compound; symmetry; experimental value; theory; remark; net magnetic moment μ [μB/atom]
spinel zinc iron oxide; Fd-3m, #227; -; r2SCAN+rVV10; in its own antiferromagnetic order; 0.00
half-Heusler niobium iron antimonide; -; -; GGA-PBE; -; 0.00
iron(III) selenite; P63/m, #176; -; GGA-PBE; in its own antiferromagnetic order; 0.00
B3Cr5; I4/mcm, #140; -; revPBE; -; 0.00
vanadium oxymonochloride; Pmmn, #59; -; BEEF-vdW; -; 0.67
orthorhombic CuFe2S3; -; -; PBE+D3; "D3 may have made this false; in its own antiferromagnetic order"; 0.00
europium diselenide; I4/mcm, #140; saturation moment per atom = 2.333 μB (tetragonal, single crystal, in a saturating field, 2 K, isothermal magnetisation); vdW-DF3-opt2; in its own antiferromagnetic order; 0.00
GdIn3; Pm-3m, #221; -; optB88-vdW; in its own antiferromagnetic order; 0.00
B2 LuIr; Pm-3m; -; vdW-DF3-opt2; -; 0.00
brunogeierite (iron(II) orthogermanate); -; -; GGA-PBEsol; -; 1.14
C15 Fe2Lu; -; saturation moment per atom = 1 μB (upper end of the range 2.85-3.00 quoted from two earlier measurements); r2SCAN+D4; -; 1.24
Al2Mn3O12Si3 garnet; -; -; BEEF-vdW; in its own antiferromagnetic order; 0.00
skutterudite LaP12Ru4; -; -; B3LYP; -; 0.03
EuGa2Se4; Fddd, #70; -; rVV10; in its own antiferromagnetic order; 0.00
chromium tetraphosphide; C2/c, #15; -; PBE+D3; -; 0.00
CeCoIn5; P4/mmm, #123; -; r²SCAN; in its own antiferromagnetic order; 0.00